Simulation summary

| Formula | Space group | System | observed | Theory | Volume per atom [A^3/atom] |
|---|---|---|---|---|---|
| PdP2O6 | Pmna | -1.5% uniaxial strain along [100] | unstrained PdP2O6 (Pmna): volume = 13.41 Å³/atom (diffraction) | MACE-MPA-0 (machine-learned potential) | 15.3 |
| V₅Cr | Cmmm | - | - | r2SCAN | 12.9 |